Calculated properties

formula	symmetry	case	functional	remark	result	experimental value
Y2ScInN4	P4/mmm	-	DFT-r2SCAN	-	atomic volume 13.5 A^3/atom	-
B4P2AsSb	P-4m2	-4.5% [001] uniaxial strain	DFT-r2SCAN	-	atomic volume 13.3 A^3/atom	-
Ba2PtSe	P4/mmm	-	DFT-HSE06	doubtful	conduction-band effective mass 0.26 m_e	-
Ag2TeI4	I4/m	biaxial ε∥ = +1.6%, (100) plane	DFT-r2SCAN	-	lowest q = 0 optical phonon frequency ν_opt (minus sign if imaginary) 31.31 cm-1	-
HgIn2Te2Se2	P2	-	DFT-PBEsol	-	formation energy from the elements -0.34 eV atom⁻¹	-
Cs2ThBr5I	I4mm	-1.6% uniaxial strain along [100]	DFT-r2SCAN	-	calculated direct band gap 4.043 eV	-
Ba2AgCuSb2	P-6m2	on the lattice of Ba2AgCuAs2	DFT-r2SCAN	-	mean density of states in a window of roughly ±0.2 eV centred on EF 0.101 states/eV per atom	-
MgGeAs2	I-42d	-	DFT-HSE06	-	calculated direct band gap 1.541 eV	-
Ca2MnO2Cl2	I4/mmm	-	rVV10	without LO-TO splitting	highest optical phonon frequency at Γ 603 cm-1	-
AgCuAsO4	I-4	-	HISS	doubtful: it relaxed to a cell whose proportions differ from the given one's by over 8%; without LO-TO splitting	highest optical phonon frequency at Γ 884 cm-1	-
Cd3Mg2SeTe4	I-4m2	-	CAM-B3LYP	-	atomic volume 33.1 A^3/atom	-
Mg4CuGa	I422	biaxial ε∥ = -1.5%, (100) plane	PET-MAD-S 1.6 (machine-learned potential)	without LO-TO splitting	highest optical phonon frequency at Γ 276 cm-1	-
YAgTeSe	Cmm2	-	DFT-PBEsol	-	conduction-band effective mass 0.40 m_e	-
RbAu3Te2	P-3m1	-	WC	doubtful: it relaxed to a cell whose proportions differ from the given one's by over 8%	atomic volume 30.0 A^3/atom	-
CrFe4Pt	F-43m	-	r2SCAN+rVV10	-	mean density of states in a window of roughly ±0.2 eV centred on EF 0.698 states/eV per atom; degree of spin polarisation around EF -27.20 %; maximum local spin moment 3.396 μB	-
MgCdZnSe3	R3m	-	DFT-HSE06	-	lowest q = 0 optical phonon frequency ν_opt (minus sign if imaginary) 37.86 cm-1	-
YBiO2I2	P4mm	+3% (001) biaxial strain, out-of-plane dimension fixed	HLE17	-	calculated band-gap energy 2.16 eV	-
MgLiCuSnS4	I-4	biaxial ε∥ = +2%, (001) plane	DFT-HSE06	without LO-TO splitting	highest optical phonon frequency at Γ 367 cm-1	-
Ru2Cu3	I4/mmm	-	DFT-HSE06	-	lowest q = 0 optical phonon frequency ν_opt (minus sign if imaginary) 84.71 cm-1	-
Ta2VFe2Co	C2/m	-	DFT-r2SCAN	doubtful	formation energy from the elements -0.12 eV atom⁻¹	-
RbSrIrH6	F-43m	-	DFT-PBEsol	without LO-TO splitting	highest optical phonon frequency at Γ 2002 cm-1	-
Ti2V2N3	C2/m	-	DFT-HSE06	doubtful: it includes the strain energy of another functional's geometry	formation energy from the elements -1.44 eV atom⁻¹	-
MgSi2	R-3m	-	DFT-PBEsol	-	formation energy from the elements 0.00 eV atom⁻¹	-
HfRu2Cd	P4/mmm	-	rSCAN	-	formation energy from the elements -0.22 eV atom⁻¹	-
Ru4C2SSe	P-6m2	-	DFT-PBEsol	-	mean density of states in a window of roughly ±0.2 eV centred on EF 0.717 states/eV per atom	-
BaAg2Sn2	I4/mmm	-	DFT-HSE06	-	atomic volume 27.2 A^3/atom	volume = 26.26 Å³/atom (diffraction)
LaHI2	P63/mmc	-	optB88-vdW	without LO-TO splitting	highest optical phonon frequency at Γ 882 cm-1	-
Cu2SnGeP4	I-4	-	MACE-MPA-0 (machine-learned potential)	-	atomic volume 20.5 A^3/atom	-
CaMg2Ag3	P4/mmm	-	DFT-r2SCAN	without LO-TO splitting	highest optical phonon frequency at Γ 227 cm-1	-
Zr2As	I4/mmm	-	DFT-PBEsol	-	mean density of states in a window of roughly ±0.2 eV centred on EF 0.593 states/eV per atom	-
wolframite-type GaNbO4	-	-	PET-MAD-S 1.6 (machine-learned potential)	-	lowest q = 0 optical phonon frequency ν_opt (minus sign if imaginary) 136.4 cm-1; lattice thermal conductivity at room temperature, averaged over x, y and z 7.923 W/m-K; direction-averaged lattice contribution to the thermal conductivity at room temperature with every element isotopically pure 7.943 W/m-K	-
L12 Pt3Ag	-	+0.8% [001] uniaxial strain	DFT-PBEsol	-	lowest q = 0 optical phonon frequency ν_opt (minus sign if imaginary) 122.3 cm-1	-